Calculated properties

Formula  Space group  System  Functional  Remark  Result  expt.
Pb2ZrTaO6  P4/mmm  -  DFT-LDA  -  density of states N(E) averaged over approximately E_F ± 0.2 eV 0.444 states/eV per atom  -
EuPrCuS3  Pnma  -  PBE+U  -  E_form -1.9 eV per atom  -
white tin (Sn)  -  -  DFT (PBEsol)  -  lowest zone-centre optic mode frequency (negative when imaginary) 44.70 cm^-1  -
spinel Y2CdS4  Fd-3m  -1.5% biaxial strain in the (001) plane  DFT-LDA  -  cell volume per atom 24 Å^3/atom  -
orthorhombic MgPd3  Cmmm  ε_[001] = -3.6%, uniaxial  DFT (PBE)  -  largest Mg–ligand distance in the first coordination shell 2.852 Å; average transverse strain 1.359 %  -
trigonal CNV2  P-3m1  spin polarization neglected  DFT-LDA  -  density of states N(E) averaged over approximately E_F ± 0.4 eV 0.739 states/eV per atom  -
hexagonal IrMn6Pt  P-6m2  (0001) in-plane biaxial strain of +1.5%, no out-of-plane cell relaxation  vdW-DF-C09  doubtful: it includes the strain energy of another functional's geometry  strain energy E_s 30.16 meV atom⁻¹  -
ceria (CeO2)  Fm-3m  +3% shear strain between [110] and [001]  DFT (PBE)  -  strain energy E_s 1.875 meV atom⁻¹; tangential stress 1.485 GPa  -
hcp Co  -  -  DFT-LDA  -  cell volume per atom 10 Å^3/atom  volume = 11.07 Å³/atom (diffraction)
antiperovskite Sc3InN  Pm-3m  -  WC  -  calculated bandgap energy 0.0 eV  -
trigonal NbSe2Te2W  P3m1  -  LDA+SOC  -  calculated bandgap energy 0.0 eV  -
orthorhombic O6PbSr2Zr  Amm2  -  DFT (PBE)  doubtful: it includes the strain energy of another functional's geometry  E_form -2.4 eV per atom  -